Within PBEsol, a (001) slab of germanium (13.0-Å-thick slab passivated with hydrogen) is found to have a valence band maximum below the vacuum level of 4.58 eV.

The (11-20) surface of CdHgSe2 (space group P3m1) (8.8 Å film) was studied in PBE, where its valence band maximum below the vacuum level equals 5.66 eV.

A (0001) slab of alpha-quartz germania (film thickness 7.5 Å) was studied in PBE+D3(BJ), where its valence band maximum below the vacuum level equals 7.98 eV.

Within TPSS, a sheet of HfTiS4 is found to have a valence band maximum below the vacuum level of 6.19 eV.

Within HSE06@PBE, a sheet of Sn3Se2S4 (space group P-1) (1 layer) is found to have a valence band maximum below the vacuum level of 6.96 eV.

Within HSE06@PBE, a (010) slab of ordered Ge₀.₅Si₀.₅O₂ (space group Cc) (film thickness 13.3 Å) is found to have a valence band maximum below the vacuum level of 8.17 eV.

A (112̄0) slab of Mg₂PBr (space group R3m) (film thickness 12.7 Å) was studied in HSE06@PBE, where its valence band maximum below the vacuum level equals 5.60 eV.

A (112̄0) slab of ordered Ga₀.₅Al₁.₅O₃ (space group R3̄) (film thickness 9.8 Å) was studied in LDA, where its valence band maximum below the vacuum level equals 8.04 eV.

A sheet of In3Se2S (space group Cm) (1 layer) was studied in PBEsol+D3, where its valence band maximum below the vacuum level equals 6.19 eV.

A (112̄0) slab of CdHgSSe (space group R3m) (film thickness 4.3 Å) was studied in PBE, where its valence band maximum below the vacuum level equals 5.67 eV.

A (112̄0) slab of In₂Al₃P₂As₃ (space group R3m) (film thickness 8.2 Å) was studied in PBE+D3(BJ), where its valence band maximum below the vacuum level equals 5.38 eV.

Within HSE06@PBE, the (100) surface of GaAlN2 (space group Pmn21) (7.9 Å film) is found to have a valence band maximum below the vacuum level of 6.63 eV.

Within LDA, the (111) surface of antifluorite K2Se (space group Fm-3m) (4.3 Å film) is found to have a valence band maximum below the vacuum level of 3.53 eV.

A (112̄0) slab of ordered AlAs₀.₅Sb₀.₅ (space group R3m) (film thickness 6.3 Å) was studied in SCAN, where its valence band maximum below the vacuum level equals 5.25 eV.

Within HSE06@PBE, a (101̄0) slab of wurtzite Si₀.₅Ge₀.₅ (space group P6₃mc) (6.8-Å-thick slab passivated with hydrogen) is found to have a valence band maximum below the vacuum level of 4.93 eV.

Within optB86b-vdW, the (100) surface of InAlP2 (space group P-4m2) (6.0 Å film) is found to have a valence band maximum below the vacuum level of 5.45 eV.

Within r2SCAN, a (112̄0) slab of wurtzite aluminum arsenide (film thickness 8.0 Å) is found to have a valence band maximum below the vacuum level of 5.81 eV. In experiments on AlAs (F-43m), the ionisation energy is 6 eV.

Within r2SCAN+D3(BJ), a (110) slab of lithium vanadium oxyfluoride (space group C2/m) (film thickness 7.9 Å) is found to have a valence band maximum below the vacuum level of 3.19 eV.

A (112̄0) slab of ordered Mg₀.₅Zn₀.₅O (space group R3̄m) (film thickness 6.1 Å) was studied in PBEsol, where its valence band maximum below the vacuum level equals 4.80 eV.

A (110) slab of chalcopyrite copper indium diselenide (space group I4̄2d) (film thickness 8.2 Å) was studied in PBE, where its valence band maximum below the vacuum level equals 4.79 eV. When CuInSe2 (I-42d) is measured, the ionisation energy is 5.65 eV (single crystal, (011) face, photoelectron spectroscopy).

The (11-20) surface of Zn3SeTe2 (space group P3m1) (6.4 Å film) was studied in PBE, where its valence band maximum below the vacuum level equals 5.39 eV.

A (010) slab of SnSi₂CGe₂ (space group Cm) (film thickness 3.7 Å) was studied in r2SCAN, where its valence band maximum below the vacuum level equals 5.02 eV.

Within PBE, a (112̄0) slab of Pb₃Sn₂S₂Se₃ (space group R3̄m) (film thickness 6.4 Å) is found to have a valence band maximum below the vacuum level of 4.24 eV.

A neutral Cd vacancy in a sheet of MgCdCl4 (24-atom cell) was studied in PBEsol, where its valence band maximum below the vacuum level equals 7.47 eV.

The (001) surface of CaMgSi (space group Pnma) (16.5 Å film) was studied in PBEsol, where its valence band maximum below the vacuum level equals 2.61 eV.

A (001) slab of stishovite (silicon dioxide) (space group P4₂/mnm) (film thickness 5.4 Å) was studied in PBEsol, where its valence band maximum below the vacuum level equals 7.97 eV. Experimentally, SiO2 (amorphous) has an ionisation energy of 9.4 eV.

A (110) slab of B2 potassium chloride (film thickness 16.3 Å) was studied in PBEsol, where its valence band maximum below the vacuum level equals 5.58 eV. Measurements on KCl (Fm-3m) find an ionisation energy of 8.6 eV (slow-electron absorption).

The (110) surface of Cs2SiF6 (space group Fm-3m) (6.3 Å film) was studied in r2SCAN, where its valence band maximum below the vacuum level equals 8.11 eV.

Within PBEsol, a two-dimensional crystal of Zr₂TiSnS₈ is found to have a valence band maximum below the vacuum level of 6.33 eV.

Within HSE06@PBE, the (11-20) surface of Cd2SeTe (space group R3m) (6.7 Å film) is found to have a valence band maximum below the vacuum level of 5.87 eV.

Within PBEsol, a (001) slab of TiGe₂O₆ (space group C2/c) (film thickness 5.2 Å) (remark: doubtful: the result may have an error that comes from the set-up or the analysis) is found to have a valence band maximum below the vacuum level of 7.58 eV.

A two-dimensional crystal of ordered Hf₀.₅Zr₀.₅Se₂ (space group C2/m) (2 layers thick) was studied in LDA, where its valence band maximum below the vacuum level equals 5.68 eV.